Simulation summary

In the lab, LiI (Fm-3m) shows a Poisson's ratio of 0.264 (single crystal, 300 K), a longitudinal speed of sound of 2.85 km/s (298 K), a transverse speed of sound of 1.608 km/s (isotropic speed) and a Debye temperature of 200 K (from the low-temperature heat capacity).
Q: What does PBEsol give for LiI (space group Fm-3m)?
A: The highest phonon frequency at q = 0 for the cell used in the calculation is 172.7 cm-1, the νH is 0.228, the polycrystalline longitudinal sound velocity is 3.140 km/s, the polycrystalline transverse sound velocity is 1.863 km/s and the Debye temperature from elastic wave velocities is 208.1 K.